Calculated properties

MACE-MPA-0+D3(BJ) (machine-learned potential) gives K2PtP2 [Cmcm] (remark: doubtful: it relaxed to a cell whose proportions differ from the given one's by over 8%) a lowest Γ-point phonon frequency excluding acoustic modes (imaginary reported as negative) of 45.98 cm^-1.

DFT (PBEsol) gives CdIn2SiO6 [R-3] an ε$_s$ of 14.8.

PBEsol+D3(BJ) predicts that rhombohedral C$_5$As$_4$ [R3c, no. 161] (remark: doubtful) has an electron band mass of 3.11 mₑ.

HSE06 hybrid DFT predicts that tetragonal LaPtSi [I4$_1$md, no. 109] (-0.5% (001) biaxial strain) has an average DOS within approximately ±0.2 eV of the Fermi level of 0.470 states/eV per atom, a strain energy of 0.490 meV per atom and a mean biaxial stress (tension positive) of -0.794 GPa.

SevenNet-l3i5+D3(BJ) (machine-learned potential) predicts that tetragonal MgSeO$_4$ [I$\bar{4}$, no. 82] has an isotropic shear modulus μ (Hill approximation) of 5.79 GPa, a VRH Young's modulus of 14.66 GPa, a C$_{11}$ of 22.88 GPa, a C$_{12}$ of -2.22 GPa, a C$_{13}$ of 9.57 GPa and a C$_{33}$ of 16.51 GPa.

MS2 predicts that tetragonal Pb$_2$C [I$\bar{4}$m2, no. 119] has a volume per atom of 24.7 A^3/atom.

HSE06+D3(BJ) predicts that monoclinic ordered In$_{0.75}$Ga$_{0.25}$Te$_{0.5}$Se$_{0.25}$S$_{0.25}$ [Cm, no. 8] has a calculated energy gap of 1.14 eV.

DFT-LDA predicts that Zn2InGa [P4/mmm] has an average DOS within approximately ±0.2 eV of the Fermi level of 0.343 states/eV per atom.

r2SCAN meta-GGA predicts that orthorhombic Sr$_2$Au$_3$Si [Pmm2, no. 25] has a volume per atom of 24.8 A^3/atom.

r2SCAN meta-GGA predicts that Ba2NH [P-3m1] has a lattice constant a of 3.913 Å, a c of 6.933 Å, a ρ of 5.232 g/cm^3 and a mean NN distance of 2.790 Å.

DFT-LDA predicts that hexagonal Zn$_2$C [P6$_3$/mmc, no. 194] has a volume per atom of 13.3 A^3/atom.

r2SCAN+SOC predicts that orthorhombic HfV$_2$Si$_6$ [C222, no. 21] has a formation energy of -0.41 eV per atom.

r2SCAN+D3(BJ) gives trigonal ordered NaBeSb$_{0.5}$As$_{0.5}$ [P$\bar{3}$m1, no. 164] ((2,2) superlattice) an ε$_s$ of 11.8.

r2SCAN meta-GGA gives monoclinic ordered Si$_{0.5}$Ge$_{0.5}$ [P2$_1$, no. 4] ([100] axis strained uniaxially by -1%) an ε$_s$ of 21.6.

DFT (PBEsol) predicts that monoclinic ordered In$_{0.5}$Ga$_{2.5}$Te$_2$ [Cm, no. 8] has a longitudinal wave velocity of the polycrystalline aggregate of 3.426 km s⁻¹, a speed of sound (shear waves, polycrystal) of 1.966 km s⁻¹ and a θ$_D$ from elastic constants of 222.7 K.

r2SCAN meta-GGA gives orthorhombic ordered AlAs$_{0.75}$Sb$_{0.25}$ [Amm2, no. 38] a volume per atom of 24.5 A^3/atom.

r2SCAN+SOC predicts that CaO [P63/mmc] has a volume per atom of 13.7 A^3/atom. Experiment gives CaO (Fm-3m) a volume of 13.91 Å³/atom (diffraction).

HSE06 hybrid DFT predicts that tetragonal VAgGa$_2$ [P4/mmm, no. 123] has a volume per atom of 15.2 A^3/atom.

PBEsol+DMFT gives YRu2P2 [I4/mmm] a largest local d moment surviving at long times in the paramagnet of 0.010 μ_B, a largest equal-time local magnetic moment of any d shell of 1.441 μ_B and a quasiparticle mass renormalisation of 1.072.

r2SCAN meta-GGA gives monoclinic PbZrO$_3$ [P2$_1$/m, no. 11] (under 12 GPa) (remark: without LO-TO splitting) a highest phonon wavenumber at q = 0 (without LO–TO splitting) of 691 cm^-1.

r2SCAN meta-GGA gives monoclinic MoBr$_3$ [C2/m, no. 12] (at the lattice parameters of MoCl$_3$) a maximum site-projected spin moment of 1.746 μ_B.

DFT (PBEsol) predicts that rhombohedral ordered Cd$_{0.6}$Hg$_{0.4}$S$_{0.2}$Te$_{0.8}$ [R3m, no. 160] has a lowest Γ-point phonon frequency excluding acoustic modes (imaginary reported as negative) of 16.51 cm^-1.

HSE06+BSE predicts that orthorhombic CN [Pnnm, no. 58] ([010] axis strained uniaxially by -1%) has a refractive index at 589 nm including excitonic effects of 2.273. As measured, CN (Pbca) has a refractive index of 1.462 (film, at 670 nm, 100 K, two-laser interferometry).

rigid-ion Morse (force field) gives rhombohedral ZnSnO$_3$ [R32, no. 155] (remark: without LO-TO splitting) a highest phonon wavenumber at q = 0 (without LO–TO splitting) of 771 cm^-1.

MS-PBEl predicts that rhombohedral TaWMoN$_3$ [R3, no. 146] (remark: doubtful: it includes the strain energy of another functional's geometry) has a formation energy of -0.37 eV per atom.

DFT (PBEsol) gives tetragonal Ti$_3$Cu$_4$ [I4/mmm, no. 139] a volume per atom of 13.4 A^3/atom. Experimentally, it has a volume of 13.86 Å³/atom (diffraction).

DFT-LDA gives hexagonal BaRuTe [P$\bar{6}$m2, no. 187] a lowest Γ-point phonon frequency excluding acoustic modes (imaginary reported as negative) of 67.75 cm^-1.

HSE06 hybrid DFT predicts that monoclinic ordered Sr$_2$Cd$_{0.5}$Hg$_{0.5}$PAs [Pm, no. 6] has a calculated energy gap of 0.68 eV.

rigid-ion Morse (force field) gives rutile SnO$_2$ (+3% (100) biaxial strain) (remark: without LO-TO splitting) a highest phonon wavenumber at q = 0 (without LO–TO splitting) of 830 cm^-1. When unstrained SnO2 (rutile, P42/mnm) is measured, the highest zone-centre phonon is 782 cm⁻¹ (single crystal, B2g).

r2SCAN+SOC predicts that orthorhombic Ti$_2$AlSiGe [Imm2, no. 44] has an average DOS within approximately ±0.2 eV of the Fermi level of 0.491 states/eV per atom.

DFT-LDA gives Fe6ZnSi [P4/mmm] (remark: doubtful: it relaxed to a cell whose proportions differ from the given one's by over 8%) an average DOS within approximately ±0.2 eV of the Fermi level of 1.267 states/eV per atom, a spin polarisation in the vicinity of the Fermi level of 41.37 % and a maximum site-projected spin moment of 2.335 μ_B.

HSE06 hybrid DFT predicts that tetragonal CsTaAs$_2$ [I$\bar{4}$2d, no. 122] has a calculated minimum vertical band gap of 0.576 eV.